Formula  Space group  System  Functional  Remark  Computed bandgap energy [eV]  experiment
Ga$_{6}$Te$_{2}$SeS$_{3}$  -  2D sheet  rSCAN  -  2.08  -
TaNb2HfC3  R3m  (11-20) surface, 6.3 Å film  DFT (PBE)  -  0.00  -
(0001) hexagonal trisodium phosphide surface  -  13.3 Å thick film  HSE03  -  0.86  -
(010) In$_{3}$PAsSb surface  #44  6.6 Å thick film  r2SCAN meta-GGA  -  0.43  -
(010) intermetallic Cu$_{2}$NiSn surface  #11  6.4 Å thick film  r2SCAN meta-GGA  -  0.00  -
intermetallic CaAg  -  slab cut parallel to the (001) plane, ~14 Å thick, outermost Ag replaced by Au  WC  -  0.00  -
(11-20) ordered Sn$_{0.5}$Ge$_{0.5}$Se$_{0.5}$Te$_{0.5}$ surface  #160  8.5 Å thick film  HSE06 hybrid DFT  -  1.17  -
ScIn3Te4  I-42m  -  DFT (PBEsol)  doubtful: the gap is so narrow that the bands may be crossed or inverted  0.05  -
TiGe$_{2}$O$_{6}$  #5  -  HSEsol  -  5.76  -
VPt3  Pm-3m  (111) surface, 4.5 Å film  BLYP  -  0.00  -
Mo3SSe5  Cm  sheet, 3 layers  optB88-vdW  -  0.80  -
(110) full-Heusler MnCo$_{2}$Si surface  -  7.9 Å thick film  r2SCAN+rVV10  -  0.00  bulk MnCo2Si (full-Heusler, Fm-3m): band gap 0 eV (metallic, no gap)
(11-20) rhombohedral lanthanum oxide fluoride surface  #166  4.0 Å thick film  DFT (PBE)  -  3.66  -
Zr$_{3}$GeO$_{8}$  #121  -  DFT-LDA  -  4.00  -
zinc-blende GaP  F-43m  -  HSE06@PBE  -  2.22  band gap 2.25 eV (p-type)
zirconium nitride Zr$_{2}$N  #136  (001) facet, 6.5 Å thick film  r2SCAN meta-GGA  -  0.00  -
B1 strontium monosulfide  -  -  DFT (PBE)  -  2.51  band gap 4.32 eV (an indirect gap, at an unstated temperature)
PbSi3Sn4  Cm  -  vdW-DF-C09  -  0.00  -
InS (indium(II) sulfide)  #194  2D sheet, number of layers: 2  PBE0@PBE  -  2.83  bulk InS (Pnnm): band gap 1.9 eV (single crystal, 300 K, optical measurements)
NaC (disodium acetylide)  #142  (110) facet, 4.7 Å thick film  PBE0@PBE  -  5.50  -
(010) Zr$_{2}$NbCN$_{2}$ surface  #44  6.8 Å thick film  r2SCAN meta-GGA  -  0.00  -
ordered Na$_{0.5}$Li$_{0.5}$CrF$_{4}$  #71  -  r2SCAN meta-GGA  -  2.71  -
(11-20) ordered Ga$_{0.75}$Al$_{0.25}$P$_{0.75}$As$_{0.25}$ surface  #160  7.8 Å thick film  SCAN  -  1.40  -
GaAl2  C2/c  -  DFT-LDA  -  0.00  -
(001) intermetallic AgCuSn surface  #139  6.6 Å thick film  r2SCAN meta-GGA  -  0.00  -
sodium zinc hafnium oxide Na$_{2}$ZnHfO$_{4}$  #12  (010) facet, 4.7 Å thick film  DFT (PBEsol)  -  1.27  -
w-indium mononitride  -  -  HSE06 hybrid DFT  -  0.71  band gap 0.7 eV (300 K, direct)
(11-20) LiNbO3-type zinc metagermanate surface  #161  5.1 Å thick film  DFT (PBE)  -  1.43  -
ordered GaSe$_{0.5}$S$_{0.5}$  #160  -  PBE+rVV10L  -  1.08  -
TaAsP  -  (100) film, about 12 Å thick (on the ordered crystal's own axes), with Sb for the outermost As  RPBE  -  0.00  -
(100) HfNF surface  #31  5.0 Å thick film  HSEsol  -  3.21  -
Na3LiCl4  Pm-3m  -  PBE+D3(BJ)  -  5.45  -